Computed values

According to PBEsol, Zn2STe in R3m (-0.5% uniaxial strain along [0001]) has a polycrystalline shear modulus in the Voigt-Reuss-Hill approximation of 27.43 GPa, a modulus of elasticity (Hill average) of 71.63 GPa, an elastic constant C11 of 103.0 GPa, an elastic constant C12 of 40.30 GPa and an elastic constant C13 of 37.62 GPa. At the GFN1-xTB (tight binding) level, ordered InP₀.₇₅Sb₀.₂₅ in I-42m shows a polycrystalline shear modulus in the Voigt-Reuss-Hill approximation of 18.37 GPa, a modulus of elasticity (Hill average) of 50.22 GPa, an elastic constant C11 of 80.53 GPa, an elastic constant C12 of 54.57 GPa, an elastic constant C13 of 54.62 GPa and an elastic constant C33 of 78.59 GPa. In the lab, CoAl (B2, Pm-3m) at ambient pressure shows a Young's modulus of 294 GPa. At the PET-OMAD-S (machine-learned potential) level, B2 cobalt monoaluminide (P = 6 GPa) shows a polycrystalline shear modulus in the Voigt-Reuss-Hill approximation of 126.5 GPa, a modulus of elasticity (Hill average) of 315.1 GPa, an elastic constant C11 of 324.7 GPa, an elastic constant C12 of 147.3 GPa, an elastic constant C44 of 160.4 GPa and a ν_H of 0.246. At the PET-OMAD-S (machine-learned potential) level, TiMo₂ in I4/mmm shows a polycrystalline shear modulus in the Voigt-Reuss-Hill approximation of 65.15 GPa, a modulus of elasticity (Hill average) of 175.5 GPa, an elastic constant C11 of 318.7 GPa, an elastic constant C12 of 131.2 GPa, an elastic constant C13 of 132.5 GPa and an elastic constant C33 of 290.8 GPa. At the PBEsol level, epsilon-zirconium(II) hydride (P = 10 GPa) (remark: doubtful) shows a polycrystalline shear modulus in the Voigt-Reuss-Hill approximation of 41.34 GPa, a modulus of elasticity (Hill average) of 115.1 GPa, an elastic constant C44 of 43.30 GPa, a ν_H of 0.392, an isotropic aggregate V_P of 6.150 km/s and a S-wave velocity of the polycrystalline material of 2.590 km/s. At the PBEsol level, rock-salt barium monosulfide in Fm-3m (P = 1.5 GPa) shows a polycrystalline shear modulus in the Voigt-Reuss-Hill approximation of 27.17 GPa, a modulus of elasticity (Hill average) of 69.68 GPa, an elastic constant C11 of 121.0 GPa, an elastic constant C12 of 19.47 GPa and an elastic constant C44 of 17.40 GPa. In experiments on TaC (B1, Fm-3m) at ambient pressure, the C11 is 595 GPa (single crystal, ultrasonics), the C12 is 150 GPa (single crystal, neutron data) and the C44 is 190 GPa (single crystal, neutron data). In experiments on TaC (Fm-3m) at ambient pressure, the shear modulus is 216 GPa (room-temperature experiment of Brown et al. 1966), the Young's modulus is 560 GPa and the Poisson's ratio is 0.24 (experiment of Brown et al. 1966). At the PET-OMAD-S (machine-learned potential) level, B1 tantalum(IV) carbide (P = 5 GPa) shows a polycrystalline shear modulus in the Voigt-Reuss-Hill approximation of 161.5 GPa, a modulus of elasticity (Hill average) of 416.1 GPa, an elastic constant C11 of 709.1 GPa, an elastic constant C12 of 136.8 GPa, an elastic constant C44 of 108.0 GPa and a ν_H of 0.288. Experiment gives NaF (Fm-3m) a shear modulus of 31 GPa (polycrystal, 298 K), a Young's modulus of 77 GPa (cubic, polycrystal, 293 K), a C11 of 97 GPa (NaCl type, single crystal, 300 K), a C12 of 24.3 GPa (NaCl structure, single crystal, 298 K, adiabatic, ultrasonic), a C44 of 28.2 GPa (298 K, ultrasonic pulse superposition) and a Poisson's ratio of 0.24 (single crystal, 300 K, isotropic average of handbook single-crystal elastic constants). According to PBE, villiaumite (sodium fluoride) has a polycrystalline shear modulus in the Voigt-Reuss-Hill approximation of 29.52 GPa, a modulus of elasticity (Hill average) of 72.70 GPa, an elastic constant C11 of 91.64 GPa, an elastic constant C12 of 21.89 GPa, an elastic constant C44 of 26.40 GPa and a ν_H of 0.232. According to PET-OMAD-S (machine-learned potential), wurtzite cuprous iodide in P6₃mc has a polycrystalline shear modulus in the Voigt-Reuss-Hill approximation of 15.65 GPa, a modulus of elasticity (Hill average) of 42.39 GPa, an elastic constant C11 of 69.45 GPa, an elastic constant C12 of 39.13 GPa, an elastic constant C13 of 34.18 GPa and an elastic constant C33 of 83.31 GPa. At the PET-OMAD-S (machine-learned potential) level, LuTiN2 in P4/mmm shows a polycrystalline shear modulus in the Voigt-Reuss-Hill approximation of 179.0 GPa, a modulus of elasticity (Hill average) of 414.7 GPa, a highest zone-center phonon frequency of the computed cell of 617.4 cm-1, a ΔE_mix vs. Fm-3m LuN and Fm-3m TiN of 124.2 meV atom⁻¹, a ν_H of 0.158 and an isotropic aggregate V_P of 6.786 km/s. At the PBEsol level, BaSr3O4 in Pm-3m shows a polycrystalline shear modulus in the Voigt-Reuss-Hill approximation of 51.96 GPa, a modulus of elasticity (Hill average) of 130.4 GPa, a ν_H of 0.255, an isotropic aggregate V_P of 5.423 km/s, a S-wave velocity of the polycrystalline material of 3.112 km/s and a Debye temperature Θ_D from the average sound velocity of 393.0 K. At the PET-OMAD-S (machine-learned potential) level, B2 ScCd shows a polycrystalline shear modulus in the Voigt-Reuss-Hill approximation of 29.81 GPa, a modulus of elasticity (Hill average) of 78.27 GPa, an elastic constant C11 of 84.96 GPa, an elastic constant C12 of 62.13 GPa, an elastic constant C44 of 55.42 GPa and a highest zone-center phonon frequency of the computed cell of 195.1 cm-1. According to PET-OMAD-S (machine-learned potential), molybdenum monophosphide in I4₁md has a polycrystalline shear modulus in the Voigt-Reuss-Hill approximation of 89.91 GPa, a modulus of elasticity (Hill average) of 237.4 GPa, an elastic constant C11 of 331.6 GPa, an elastic constant C12 of 197.9 GPa, an elastic constant C13 of 162.6 GPa and an elastic constant C33 of 287.2 GPa. When CdS (P63mc) is measured, the shear modulus is 15 GPa and the longitudinal speed of sound is 4.5 km/s (single crystal, 300 K, piezoelectrically active mode). When CdS (hexagonal, P63mc) is measured, the Young's modulus is 42 GPa (293 K, polycrystal average from single-crystal data) and the Poisson's ratio is 0.38 (polycrystal, 293 K). According to PBEsol, zinc-blende cadmium(II) sulfide in F-43m has a polycrystalline shear modulus in the Voigt-Reuss-Hill approximation of 17.68 GPa, a modulus of elasticity (Hill average) of 48.42 GPa, an energy relative to wurtzite of 1.44 meV atom⁻¹, a ν_H of 0.370 and an isotropic aggregate V_P of 4.205 km/s. At the PBE level, SrZn₂As₂ in P-3m1 shows a polycrystalline shear modulus in the Voigt-Reuss-Hill approximation of 32.19 GPa, a modulus of elasticity (Hill average) of 80.69 GPa, an elastic constant C11 of 110.5 GPa, an elastic constant C12 of 28.15 GPa and an elastic constant C13 of 28.84 GPa. According to PET-OMAD-S (machine-learned potential), Ca₂Bi in I4/mmm has a polycrystalline shear modulus in the Voigt-Reuss-Hill approximation of 23.74 GPa, a modulus of elasticity (Hill average) of 57.16 GPa, an elastic constant C11 of 57.59 GPa, an elastic constant C12 of 15.88 GPa, an elastic constant C13 of 15.22 GPa and an elastic constant C33 of 85.75 GPa.